## La₂Pt₃NiIn₂ [#156]
r2SCAN meta-GGA results
lattice constant a: 4.591 Å
lattice constant c: 9.541 Å

## Pd₂Si [#157], In_Si (site 2 of 2), 1 in every 9 substituted
DFT (PBEsol) results
lattice constant a: 6.552 Å
lattice constant c: 3.434 Å
mean distance from the doped site to its 9 nearest neighbours: 2.721 Å
change in volume per atom: 2.267 %

## Sc₂ZrN₂ [#166], In_Sc, 1 in every 14 substituted
r2SCAN meta-GGA results
lattice constant a: 3.233 Å
lattice constant c: 24.06 Å
mean distance from the doped site to its 3 nearest neighbours: 2.716 Å
change in volume per atom: 0.381 %

## triclinic BiTaO₄
DFT (PBEsol) results
lattice constant a: 5.556 Å
lattice constant b: 7.682 Å
lattice constant c: 7.746 Å
expt.: a = 7.663, b = 5.588, c = 7.787 Å (neutron powder diffraction refinement, on the paper's own axes)

## Sr₂Au [#140], Zn_Au, 1 in every 8 substituted
r2SCAN meta-GGA results
lattice constant a: 7.684 Å
lattice constant c: 7.348 Å
mean distance from the doped site to its 10 nearest neighbours: 3.428 Å
change in volume per atom: 0.762 %

## La2Pt3InSi4 [C222], As substituting for Si (site 3 of 3), 1 in 12
r2SCAN meta-GGA results
lattice constant a: 6.104 Å
lattice constant b: 6.103 Å
lattice constant c: 10.35 Å
mean distance from the doped site to its 5 nearest neighbours: 2.793 Å
change in volume per atom: 1.107 %

## HfZr₂Se₂Te₄ [#1], Sb_Te (site 1 of 4), 1 in every 16 substituted
r2SCAN+D3(BJ) results
lattice constant a: 3.907 Å
lattice constant b: 6.576 Å
lattice constant c: 10.33 Å
mean distance from the doped site to its 3 nearest neighbours: 2.848 Å
change in volume per atom: -1.098 %

## Ba₄Mg₂AsO₅ [#5], small pair separation
r2SCAN meta-GGA results
lattice constant a: 5.924 Å
lattice constant b: 11.44 Å
lattice constant c: 14.23 Å
shortest distance between the two As atoms: 2.990 Å

## HfFe₄Ge₂ [#136]
r2SCAN meta-GGA results
lattice constant a: 7.003 Å
lattice constant c: 3.989 Å
density: 9.290 g/cm³
mean distance to the nearest neighbour: 2.489 Å
shortest distance between two atoms: 2.423 Å

## stishovite (SiO₂), H_O, 12.5% H substitution
r2SCAN meta-GGA results
lattice constant a: 4.256 Å
lattice constant c: 2.674 Å
mean distance from the doped site to its 3 nearest neighbours: 1.927 Å
change in volume per atom: 3.454 %

## FrTl₂F₇ [#65]
r2SCAN meta-GGA results
lattice constant a: 6.855 Å
lattice constant b: 11.72 Å
lattice constant c: 4.399 Å

## ZrNiCuAl [#187]
r2SCAN meta-GGA results
lattice constant a: 4.144 Å
lattice constant c: 7.998 Å

## La₄LuScO₉ [#8]
HSE06 hybrid DFT results
lattice constant a: 18.84 Å
lattice constant b: 3.935 Å
lattice constant c: 6.461 Å

## In₄Ga₃P₃Sb₄ [#1]
r2SCAN meta-GGA results
lattice constant a: 4.303 Å
lattice constant b: 9.613 Å
lattice constant c: 10.56 Å

## Ti₂WNi [#65]
r2SCAN meta-GGA results
remark: doubtful: the cells may be in different spin or electronic states, so their differences needn't come from the stated change
lattice constant a: 4.406 Å
lattice constant b: 4.400 Å
lattice constant c: 6.064 Å
density: 9.555 g/cm³

## CaAu₂GaGe [#129]
r2SCAN meta-GGA results
lattice constant a: 4.319 Å
lattice constant c: 10.87 Å
density: 9.436 g/cm³
mean distance to the nearest neighbour: 2.697 Å
shortest distance between two atoms: 2.501 Å

## Al2O3 [P21/c], P substituting for O (site 1 of 3), 8.33% P
r2SCAN meta-GGA results
lattice constant a: 3.084 Å
lattice constant b: 13.03 Å
lattice constant c: 5.360 Å
mean distance from the doped site to its 3 nearest neighbours: 2.432 Å
change in volume per atom: 9.305 %

## CaMgTi₂O₆ [#146]
HSE06 hybrid DFT results
lattice constant a: 5.168 Å
lattice constant c: 14.31 Å

## TaIr [#51], As_Ir (site 1 of 2), 1 in every 12 substituted
r2SCAN meta-GGA results
lattice constant a: 13.81 Å
lattice constant b: 2.855 Å
lattice constant c: 4.830 Å
mean distance from the doped site to its 12 nearest neighbours: 2.835 Å
change in volume per atom: 0.068 %

## Zr₃Sb₄ [#139], Si_Sb (next to 4 Sb and 6 Zr), 5% Si substitution
r2SCAN meta-GGA results
lattice constant a: 3.844 Å
lattice constant c: 22.38 Å
mean distance from the doped site to its 10 nearest neighbours: 3.171 Å
change in volume per atom: -0.895 %

## Ta2CN [Cmc21]
r2SCAN meta-GGA results
lattice constant a: 5.735 Å
lattice constant b: 5.976 Å
lattice constant c: 5.181 Å

## MgV₂O₄ [#141], Pt_V, 1 in every 8 substituted
r2SCAN meta-GGA results
lattice constant a: 5.933 Å
lattice constant c: 8.536 Å
mean distance from the doped site to its 6 nearest neighbours: 2.042 Å
change in volume per atom: 2.070 %

## Y₂ScAlO₆ [#14], Lu_Y, 1 in every 8 substituted
HSE06 hybrid DFT results
lattice constant a: 5.275 Å
lattice constant b: 5.533 Å
lattice constant c: 9.242 Å
mean distance from the doped site to its 8 nearest neighbours: 2.416 Å
change in volume per atom: -0.266 %

## RhPtNiAl₃ [#99]
r2SCAN meta-GGA results
lattice constant a: 2.940 Å
lattice constant c: 9.111 Å